First-principles data

Formula & Symmetry & Case & measured & Functional & Remark & Result \\
\hline
AgYTl$_2$Te$_3$ & P2$_1$/m & - & - & HSE06 & - & computed E$_{gap}$ 1.2 eV \\
NiFeZr$_2$Si$_2$ & P-62m & spin polarisation off & - & r2SCAN & - & computed E$_{gap}$ 0.0 eV \\
AuAsO$_4$ & C2/c & - & - & PBE & - & cell volume per atom 17 Å3/atom \\
BeLi$_2$TeBr$_2$ & R3m & - & - & r2SCAN & - & formation energy from the elements -1.3 eV per atom \\
MnSb2F12 & P-1 & - & - & r²SCAN+rVV10 & - & largest atom-resolved magnetic moment 4.24 μB; μ$_{0M}$ 0.00 T; FM stabilisation energy against the most favourable competing order -3 meV per magnetic atom \\
CuNi2O3 & C2 & - & - & r²SCAN+U & - & magnetic moment per atom 0.0 μ_B/atom \\
NbN & Pm-3m & - & NbN (ε, hexagonal, P63/mmc): formation enthalpy = -1.21 eV/atom & r2SCAN & - & formation energy from the elements -0.7 eV per atom \\
cubic perovskite FeSrO$_3$ & Pm-3m & - & ordered moment = 2.7 μB (perovskite, for Fe, 77 K, helical spin structure) & r2SCAN & - & largest atom-resolved magnetic moment 3.18 μB; magnitude of the spin polarization at the Fermi level 10 % \\
TlLiSe$_2$ & I-42d & - & - & PBE & - & crystallographic density D$_x$ 5.43 g cm⁻³; energy above the convex hull of competing phases -2 meV per atom; E$_{coh}$ per atom 2.84 eV per atom \\
Li2Cr3Ni9P7 & P-6 & - & - & PBEsol & the magnetic order is undecided & magnetic moment per atom 0.0 μ_B/atom \\
Lu$_2$NbO$_6$H & P1 & - & - & r2SCAN & - & formation energy from the elements -3.2 eV per atom \\
Na$_2$Mg(SO$_3$)$_2$·2H$_2$O & P-1 & - & - & r²SCAN+rVV10 & - & formation energy from the elements -1.7 eV per atom \\
FeC$_2$N$_2$ & P4$_2$/mnm & - & - & r²SCAN+rVV10 & - & magnetic moment per atom 0.0 μ_B/atom \\
PdRhSe2Br2 & C2/m & - & - & r²SCAN+rVV10 & - & crystallographic density D$_x$ 6.25 g cm⁻³; energy above the convex hull of competing phases 4 meV per atom; E$_{coh}$ per atom 3.59 eV per atom \\
Dy2CuO4 & No. 64 & - & - & r2SCAN & - & cell volume per atom 12 Å3/atom \\
Ni$_2$K$_7$O$_8$ & P1 & - & - & r2SCAN & the magnetic order is undecided & largest atom-resolved magnetic moment 2.05 μB; μ$_{0M}$ 0.00 T; magnitude of the spin polarization at the Fermi level 0.0 %; FM stabilisation energy against the most favourable competing order -2 meV per magnetic atom \\
NiYGe$_3$ & Cmmm & - & - & r2SCAN & - & magnetic moment per atom 0.0 μ_B/atom \\
tetragonal Mo2B & I4/mcm & - & density = 9.23 g/cm³ (tetragonal, theoretical density) & r2SCAN & - & crystallographic density D$_x$ 9.24 g cm⁻³; E$_{coh}$ per atom 6.14 eV per atom; electronic density of states at the Fermi level N(E$_F$) 0.66 per eV per atom \\
CdCaSrP$_2$ & P3m1 & - & - & r²SCANh & - & magnetic moment per atom 0.0 μ_B/atom \\
Cs2MnO3 & P21/m & - & - & r²SCAN+U & - & formation energy from the elements -1.8 eV per atom \\
Mo3S4 & P-1 & - & - & r2SCAN & - & formation energy from the elements -0.7 eV per atom \\
TiPd$_2$BO$_5$ & P4/nmm & spin polarisation off & - & r2SCAN & - & crystallographic density D$_x$ 6.26 g cm⁻³; E$_{coh}$ per atom 5.41 eV per atom; electronic density of states at the Fermi level N(E$_F$) 0.507 per eV per atom \\
double perovskite CuBiCs$_2$Cl$_6$ & Fm-3m & gap: HSE06, wavelength: 589, thickness: 500 & - & r²SCAN+rVV10 with independent particles and HSE06's gap & - & high-frequency dielectric constant ε$_∞$ in the independent-particle approximation 4.48 \\
hexagonal Li$_3$Sb & - & - & band gap = 1.0 eV (α, Na3As type, thermal gap, approximate) & HSE06 & - & computed E$_{gap}$ 0.9 eV \\
PbK$_4$O$_4$ & I-42m & - & - & r2SCAN & - & crystallographic density D$_x$ 3.92 g cm⁻³; energy above the convex hull of competing phases 110 meV per atom; E$_{coh}$ per atom 3.25 eV per atom \\
chalcopyrite ZnSiAs$_2$ & - & - & band gap = 1.74 eV (experimental pseudodirect gap quoted from Landolt-Börnstein) & G0W0 with spin-orbit coupling & - & computed E$_{gap}$ 1.9 eV \\
AgLi$_2$F$_4$ & I4/mmm & - & - & r2SCAN & - & computed E$_{gap}$ 1.4 eV \\
alpha-LiBO$_2$ & - & - & - & r2SCAN & - & bulk elastic modulus 62 GPa \\
POBrCl4 & Cm & - & - & optB86b-vdW & - & magnetic moment per atom 0.0 μ_B/atom \\
BaNiO2 & No. 166 & - & - & r²SCAN+U & - & largest atom-resolved magnetic moment 1.70 μB; μ$_{0M}$ 0.00 T; FM stabilisation energy against the most favourable competing order -1 meV per magnetic atom \\
BiSnEu & I4$_1$/amd & - & - & r²SCAN+rVV10 & the magnetic order is undecided & magnetic moment per atom 0.0 μ_B/atom \\
BiTlK$_2$F$_6$ & P2$_1$ & - & - & HSE06 & - & computed E$_{gap}$ 5.2 eV \\